At the r²SCAN+D3(BJ) level, C26H16O2 (space group No. 14) (+2% biaxial strain in the (010) plane) shows an average electron effective mass of 1.78 m_0.
According to BLYP, SrPdCu4 (space group P-6m2) (-0.75% biaxial strain in the (0001) plane) (remark: doubtful: the k-mesh, or the interpolation on it, may be too coarse) has a D(E) averaged from about 0.2 eV below to about 0.2 eV above E_F of 0.274 states/eV per atom.
At the HSE06+D3 level, As2 Br2 O1 Se1 (space group No. 6) shows a mean distance between the oxygen site and the 3 closest atoms of 2.058 Å.
According to HSE06 hybrid DFT, Cd1 F6 Mg1 Rb2 (space group No. 225) has a calculated minimum direct band gap of 7.140 eV.
At the r2SCAN meta-GGA level, Ga1 Ni1 Ru2 Y4 (space group No. 166) shows a D(E) averaged from about 0.2 eV below to about 0.2 eV above E_F of 0.575 states/eV per atom.
At the MACE-MPA-0 (machine-learned potential) level, Mn4 N1 (space group No. 221) (+1.6% uniaxial strain along [111], other dimensions held) shows a strain energy of 2.355 meV atom⁻¹ and a longitudinal stress in uniaxial tension (+) or compression (−) of 4.404 GPa.
At the DFT (PBEsol) level, Fe3 Ta1 (space group No. 221) shows a Debye temperature from elastic constants of 392.1 K.
According to DFT-LDA, Co1 Cu1 In1 Sb1 (space group No. 10) (on the lattice of CoAuInSb) has a D(E) averaged from about 0.2 eV below to about 0.2 eV above E_F of 0.716 states/eV per atom.
At the HSE06 hybrid DFT level, Ca5 Se1 Te4 (space group No. 12) (remark: doubtful: it includes the strain energy of another functional's geometry) shows a formation energy per atom of -1.90 eV per atom.
According to OFR2, In1 Ni2 Sn2 (space group No. 156) has a cell volume per atom of 17.8 A^3/atom.
At the DD-r²SCANH level, Sb1 Sc1 Se3 (space group No. 11) (+1.6% biaxial strain in the (001) plane, other dimensions held) shows a calculated band gap E_g of 1.35 eV.
According to r2SCAN meta-GGA, Mo1 Pt1 W2 (space group No. 166) has a D(E) averaged from about 0.2 eV below to about 0.2 eV above E_F of 0.805 states/eV per atom and an average Fermi velocity of 4.465 10⁵ m/s.
According to HSE06 hybrid DFT, Ge1 P4 Sn1 Zn2 (space group No. 1) has a calculated band gap E_g of 1.95 eV.
According to PET-OMat-S (machine-learned potential), Mn3 Zn1 (space group No. 166) has a min. optical phonon freq. at Γ (imag. as negative) of 88.58 1/cm.
In experiments on InNbO4 (P2/c), a = 4.836, b = 5.771, c = 5.144 Å (powder X-ray diffraction, on the paper's own axes). According to HSE06 hybrid DFT, InNbO4 (space group P2/c) has an a-axis lattice constant of 4.846 Å, a lattice constant b of 5.793 Å, a c of 5.142 Å, a density ρ of 6.253 g cm⁻³, an average nearest-neighbor distance of 1.946 Å and a conventional unit-cell parameter β of 91.11 °.
According to r2SCAN meta-GGA, α-MoB2 (space group P6/mmm) (+3% biaxial strain in the (11-20) plane, other dimensions held) has a D(E) averaged from about 0.2 eV below to about 0.2 eV above E_F of 0.523 states/eV per atom, an average Fermi velocity of 6.188 10⁵ m/s, a strain energy of 33.86 meV atom⁻¹ and an average of the two in-plane principal stresses (tension taken as positive) of 19.34 GPa.